Simulation summary

Crystal	Space group	Case	expt.	Method	Result
In3GaSe2Te2	P3m1, #156	-	-	PBE+D3(BJ)	lattice constant a 4.125 Å; lattice constant c 16.98 Å; density 5.491 g/cm³; mean distance to the nearest neighbour 2.708 Å; mean distance from Te to its 3 nearest neighbours 2.816 Å
GaAl4As3Sb2	R3m, #160	-	-	GGA-PBEsol	lattice constant a 4.153 Å; lattice constant c 50.97 Å; density 4.227 g/cm³; mean distance to the nearest neighbour 2.510 Å; shortest distance between two atoms 2.462 Å
WS2	-	P substituting for S in a sheet, 1 in 24	-	GGA-PBE	lattice constant a 3.191 Å; height between the outermost atoms 3.216 Å; mean distance from the doped site to its 3 nearest neighbours 2.455 Å; change in area per atom 0.308 %
clausthalite (lead selenide)	-	-	a = 6.126 Å (NaCl type), density = 8.1 g/cm³ (clausthalite, cubic, single crystal)	r²SCAN	lattice constant a 6.179 Å; density 8.059 g/cm³; mean distance to the nearest neighbour 3.089 Å; shortest distance between two atoms 3.089 Å
LaCuO2	-	(11-20) slab, thickness ≈ 8 Å	-	GGA-PBE	lattice constant a 6.115 Å; lattice constant b 6.686 Å; mean distance to the nearest neighbour 1.935 Å; height between the outermost atoms 5.503 Å
wurtzite cadmium selenide	-	magnesium-on-cadmium substitution, 1 of 18 replaced	-	GGA-PBE	lattice constant a 4.367 Å; lattice constant c 7.128 Å; mean distance from the doped site to its 4 nearest neighbours 2.609 Å; change in volume per atom -0.529 %
Al8C3Si3	Cm, #8	-	-	GGA-PBE	lattice constant a 18.90 Å; lattice constant b 3.157 Å; lattice constant c 7.516 Å; density 2.502 g/cm³; mean distance to the nearest neighbour 2.153 Å; β of the conventional cell 95.81 °
gamma-Ge3N4	Fd-3m	Se substituting for N, 1 in 16	-	GGA-PBEsol	lattice constant a 8.400 Å; mean distance from the doped site to its 4 nearest neighbours 2.393 Å; change in volume per atom 6.349 %
CdZnTe2	R3m, #160	aluminum-on-cadmium substitution, 25% Al-doped	-	r²SCAN	lattice constant a 4.453 Å; lattice constant c 22.17 Å; mean distance from the doped site to its 4 nearest neighbours 2.712 Å; change in volume per atom -0.326 %
Ba3ZrSn2O9	P4/mmm, #123	strontium-on-barium substitution (site 1 of 2), 1 of 6 replaced	-	GGA-PBEsol	lattice constant a 4.152 Å; lattice constant c 12.38 Å; mean distance from the doped site to its 12 nearest neighbours 2.906 Å; change in volume per atom -0.753 %
cubic barium zirconate	-	niobium-on-zirconium substitution, 25% Nb-doped	-	DFT-LDA	lattice constant a 4.127 Å; mean distance from the doped site to its 6 nearest neighbours 2.013 Å; change in volume per atom -1.861 %
niobium ditelluride	-	freestanding sheet	-	GGA-PBE	lattice constant a 3.691 Å; height between the outermost atoms 3.685 Å
Co2NiAl3	P-3m1, #164	-	-	GGA-PBE	lattice constant a 4.060 Å; lattice constant c 4.972 Å
CdZnSb4	F222, #22	-	-	GGA-PBE	lattice constant a 4.974 Å; lattice constant b 11.96 Å; lattice constant c 12.35 Å; density 6.010 g/cm³; mean distance to the nearest neighbour 2.802 Å; shortest distance between two atoms 2.771 Å
InAlSeTe	P3m1	Cd substituting for In (next to 1 Al and 3 Te), 1 in 8	-	rev-vdW-DF2	lattice constant a 4.010 Å; lattice constant c 17.40 Å; mean distance from the doped site to its 4 nearest neighbours 2.797 Å; change in volume per atom -1.223 %
In2SeS	-	chlorine-on-selenium substitution in a sheet, 1 of 9 replaced	-	GGA-PBE	lattice constant a 4.007 Å; height between the outermost atoms 5.294 Å; mean distance from the doped site to its 3 nearest neighbours 2.732 Å; change in area per atom 0.901 %
GaAl5N6	P3m1	-	-	GGA-PBEsol	lattice constant a 3.110 Å; lattice constant c 15.23 Å
Zn4TeSe2S	P-42m, #111	-	-	GGA-PBEsol	lattice constant a 5.676 Å; lattice constant c 5.682 Å
Nb5Se4	I4/m, #87	-	a = 9.852 Å (298 K, powder X-ray diffraction)	GGA-PBEsol	lattice constant a 9.857 Å; lattice constant c 3.399 Å
Ge3Si3N8	Cc, #9	aluminum-on-germanium substitution (site 1 of 3), 1 of 6 replaced	-	GGA-PBE	lattice constant a 8.108 Å; lattice constant b 13.99 Å; lattice constant c 5.794 Å; mean distance from the doped site to its 4 nearest neighbours 1.857 Å; change in volume per atom 0.264 %
SnSiS2Se2	C2, #5	chlorine-on-selenium substitution, 10% Cl-doped	-	GGA-PBEsol	lattice constant a 8.170 Å; lattice constant b 9.371 Å; lattice constant c 5.672 Å; mean distance from the doped site to its 2 nearest neighbours 2.579 Å; change in volume per atom 1.579 %
Nb3Mo3N4	P4mm, #99	carbon-on-nitrogen substitution (site 1 of 4), 12.5% C-doped	-	GGA-PBEsol	lattice constant a 3.028 Å; lattice constant c 12.49 Å; mean distance from the doped site to its 6 nearest neighbours 2.162 Å; change in volume per atom 0.575 %
PtPdTe2Se2	Pm	-	-	r²SCAN	lattice constant a 5.178 Å; lattice constant b 3.916 Å; lattice constant c 6.800 Å
VNbCN	P3m1, #156	lead-on-niobium substitution, 11.1% Pb-doped	-	GGA-PBE	lattice constant a 2.972 Å; lattice constant c 5.328 Å; mean distance from the doped site to its 6 nearest neighbours 2.397 Å; change in volume per atom 2.614 %